First-principles data

Crystal	Space group	Case	Theory	Remark	Result	experimental value
BiGaSe3	R3m	-	PET-OMAD-S+D3(BJ) (machine-learned potential)	-	atomic volume 22.9 A^3/atom	-
W2Ru3Al	P4/mmm	-	DFT-HSE06	without LO-TO splitting	highest-frequency Γ mode without LO–TO splitting 340 cm⁻¹	-
CsClBr6	R-3m	-	DFT-HSE06	-	calculated minimum direct band gap 2.419 eV	-
Cd2HgSSe2	P3m1	-	DFT-HSE06	-	electron effective mass 0.08 m₀	-
BaNiGa2	R-3m	on the lattice of BaIrGa2	DFT-HSE06	-	near-Fermi-level density of states (DOS, window half-width ≈ 0.2 eV) 0.668 states/eV per atom; mean Fermi speed 4.744 10⁵ m/s	-
2H-gold	-	initially HCP	DFT-r2SCAN	-	calculated density 18.62 g/cm^3; average nearest-neighbour interatomic distance 2.885 angstrom; cell parameter a 2.885 angstrom; lattice parameter c 4.872 angstrom; shortest interatomic distance involving Au 2.885 angstrom	a = 2.9, c = 4.88 Å (diffraction); Au (native gold, Fm-3m): density 19.3 g/cm³
MgCdHg2Se4	Pm	-	DFT (LDA)	-	atomic volume 27.1 A^3/atom	-
cubic dizirconium carbide	-	-	DFT-r2SCAN	-	electron-phonon mass enhancement parameter λ 0.161; 300 K electron mean free path 13.28 nm	-
Ga2NAs	P-4m2	-	PET-OMat-S (machine-learned potential)	-	atomic volume 17.0 A^3/atom	-
CsCl-type barium monotelluride	-	-1% isotropic strain within the (001) plane	DD-RSH-CAM	-	calculated energy gap 1.47 eV	-
Ca2Ag3Ga	Cm	-	PET-OMat-S (machine-learned potential)	-	shear modulus (VRH average) 18.19 GPa; modulus of elasticity (Hill average) 48.41 GPa; isotropic Poisson ratio (VRH) 0.331; polycrystalline longitudinal sound velocity 3.564 km/s; transverse sound velocity v_t of the polycrystalline aggregate 1.793 km/s; elastic Debye temperature θ_D 210.0 K	-
VWIrAu	Pmmm	-	HSE12	without LO-TO splitting	highest-frequency Γ mode without LO–TO splitting 242 cm⁻¹	-
HfHgTe2	P3m1	-	rSCAN	-	near-Fermi-level density of states (DOS, window half-width ≈ 0.2 eV) 0.128 states/eV per atom	-
VGaO3	R-3	-	CHGNet 0.3.0 (machine-learned potential)	doubtful: the cell is unstable against strain in DFT	bulk modulus B_0 161 GPa	-
BaZrN2	P4/nmm	-	PET-MAD-S 1.6 (machine-learned potential)	-	ΔH_f -1.59 eV atom⁻¹	-
MgAl2S4	R-3m	-	PBEsol+D3(BJ)	-	lowest Γ-point phonon frequency excluding acoustic modes (imaginary reported as negative) 58.48 cm⁻¹	-
ordered Zr0.5Ti0.5Te3	Pm	-	r2SCAN+D3(BJ)	-	calculated energy gap 0.00 eV	-
GaSb (gallium(III) antimonide)	R-3m	uniaxial strain ∥ [0001]: -2%	BEEF-vdW	-	calculated energy gap 0.00 eV	unstrained GaSb (zincblende, F-43m): band gap 0.75 eV (300 K, direct)
CsMg4P3	P4/mmm	-	DFT-PBEsol	without LO-TO splitting	highest-frequency Γ mode without LO–TO splitting 357 cm⁻¹	-
Mo2RuNi	Pmm2	-	DFT-r2SCAN	-	calculated density 10.58 g/cm^3; average nearest-neighbour interatomic distance 2.648 angstrom; cell parameter a 2.727 angstrom; unit cell dimension b 4.314 angstrom; lattice parameter c 4.692 angstrom; shortest interatomic distance involving Ru 2.645 angstrom	-
RbLuRuH6	F-43m	-	DFT-PBEsol	-	ΔH_f -0.31 eV atom⁻¹	-
Ta3NbPt4	Fmm2	-	DFT-r2SCAN	-	mean interatomic distance between tantalum and its 12 nearest neighbouring atoms 2.845 angstrom	-
PbGe3	R-3m	-	DFT (LDA)	without LO-TO splitting	highest-frequency Γ mode without LO–TO splitting 267 cm⁻¹	-
Au2AgSn	P4/mmm	-	DFT-PBEsol	-	elastic constant C13 103.1 GPa; elastic constant C33 170.5 GPa; elastic constant C44 34.08 GPa; isotropically averaged Drude plasma energy 6.970 eV; in-plane Drude plasma frequency 6.976 eV; Drude ħω_p (c-axis component) 6.959 eV	-